1. Pb2HfTiO6 (P4/mmm): DFT-HSE06 calculated band gap 2.82 eV
2. Hf4Se7Te (Pm), +3% biaxial strain in the (001) plane: PBE+D3(BJ) maximum distance from Se to its first-shell neighbors 2.698 Å, strain along the (001) plane normal -1.383 %
3. Sc3Y2N5 (#166), -3% [0001] uniaxial strain: PW91 calculated band gap 0.00 eV
4. CoZnRb2Cl6 (#164): DFT-r2SCAN total magnetic moment per atom 0.30 μB/atom
5. V2SSe3 (#164): PBE+D3(BJ) total magnetic moment per atom 0.28 μB/atom
6. ReMoS4 (#187): PBE+D3(BJ) DOS within ~0.2 eV of EF 0.570 states/eV per atom
7. Co2YSi2 (#139), lattice fixed to that of YCo2Ge2: RPBE DOS within ~0.2 eV of EF 0.588 states/eV per atom
8. MoWO6, free-standing 2D crystal, under an in-plane biaxial strain of +1.5%: DFT-r2SCAN calculated minimum vertical band gap 1.091 eV
9. Sn2ScKO6 (#38): SevenNet-l3i5 (machine-learned potential) atomic volume 13.7 Å3/atom
10. SnSiTe2F2 (#31): DFT (LDA) CBM effective mass 0.39 m₀
11. VInC2 (#186): DFT-PBE harmonic average of the effective mass of holes over crystal directions 0.446 m₀
12. Ga8Tl8Ni7Sc6 (#225): DFT-PBE atomic volume 18.2 Å3/atom
13. Al2CuPtCo2 (#115): EAM (force field) (remark: doubtful: it relaxed to a cell whose proportions differ from the given one's by over 8%) frequency of the lowest Γ-point optical mode (negative values denote imaginary frequencies) 47.61 cm^-1
14. yttrium tantalate (#65): GW (G0W0 from PBE) calculated band gap 4.28 eV [expt.: YTaO4 (P2/c): optical gap = 5.1 eV (at an unstated temperature, from absorption and luminescence, on a powder)]
15. Mo2W2STe7 (#6), -1% [100] uniaxial strain: HSE06@PBE calculated band gap 1.11 eV
16. Sn2Ge2P2IBr, sheet, +0.75% biaxial strain in its plane: DFT-HSE06 (remark: doubtful: the k-points may have missed a band edge, or a crossing of bands) calculated band gap 1.45 eV
17. Sn8CuAu (#21): SevenNet-0 (machine-learned potential) frequency of the lowest Γ-point optical mode (negative values denote imaginary frequencies) 20.12 cm^-1
18. CdGeSi2O7 (#5), lattice fixed to that of CdSnSi2O7: HSE06@PBE calculated minimum vertical band gap 3.888 eV
19. Fe3OsB8 (#38): DFT-r2SCAN atomic volume 8.0 Å3/atom
20. InI, sheet: HSE06@PBE calculated minimum vertical band gap 2.542 eV
21. hexagonal diamond silicon, +1.6% [0001] uniaxial strain: DFT (LDA) (remark: without LO-TO splitting) top zone-centre optical mode 505 cm^-1 [expt.: unstrained Si (4-layer polytype, P63/mmc): highest zone-centre phonon = 516 cm⁻¹ (powder, Raman at room temperature)]
22. GaIn3Sb4 (#215): DFT (LDA) (remark: doubtful; without LO-TO splitting) top zone-centre optical mode 193 cm^-1
23. InTlK2O2Se2 (#25), sheared by +1.2% between the [100] and [001] axes: DFT-PBEsol DOS within ~0.4 eV of EF 0.204 states/eV per atom, strain energy 0.003 meV atom⁻¹, tangential stress -0.005 GPa
24. TaBiCs4Cl12 (#164): PET-MAD-S 1.6+D3(BJ) (machine-learned potential) (remark: without LO-TO splitting) top zone-centre optical mode 366 cm^-1
25. 8H-silicon carbide, uniaxial [0001] strain of -4.5%, laterally clamped: HSE06+D4 calculated band gap 2.32 eV [expt.: unstrained SiC (8H, P63mc): band gap = 2.86 eV (indirect, exciton gap)]
26. cuprite cuprous oxide: PBEsol+SOC atomic volume 12.5 Å3/atom [expt.: volume = 12.96 Å³/atom (diffraction)]
27. Zn2InVAs4 (I-4): PET-OMAD-S (machine-learned potential) frequency of the lowest Γ-point optical mode (negative values denote imaginary frequencies) 56.05 cm^-1
28. HfZr2TiSi4 (#25): DFT-PBE atomic volume 17.4 Å3/atom
29. Ti3ZrSi3Ge (#6), +1.5% biaxial strain parallel to (010): DFT-r2SCAN DOS within ~0.2 eV of EF 0.291 states/eV per atom
30. GaBN2 (#25), at a pressure of 3 GPa: r²SCAN+rVV10 cell length a 2.764 Å, cell length b 5.991 Å, lattice parameter c 5.053 Å, ρ 4.308 g/cm^3, mean NN distance 1.537 Å, shortest N–X distance (X in the first shell) 1.399 Å
31. AlGaP2 (#156), +1.6% [0001] uniaxial strain: revPBE (remark: doubtful) CBM effective mass 0.30 m₀
32. K5NaSe3 (P-62m): DFT-r2SCAN atomic volume 36.4 Å3/atom